Formula  Space group  measured  Theory  Remark  Ratio of bulk modulus to shear modulus  Longitudinal sound velocity vL [km s⁻¹]  Transverse elastic wave velocity vt [km s⁻¹]  Average sound velocity [km s⁻¹]  θD [K]  κ_min [W/mK]
tetragonal Ga1 Mg5 Zn1  P4/mmm  -  r2SCAN  metallic, and in good metals electrons carry most of the heat  2.03  5.01  2.73  3.05  329  0.77
cubic La1 Pt1 Si1  P213  La1 Pt1 Si1 (tetragonal, ordered derivative of alpha-ThSi2 type, I41md): Debye temperature 250 K (ceramic, calorimetric, specific heat)  r2SCAN  metallic, and in good metals electrons carry most of the heat  3.98  4.11  1.78  2.01  212  0.54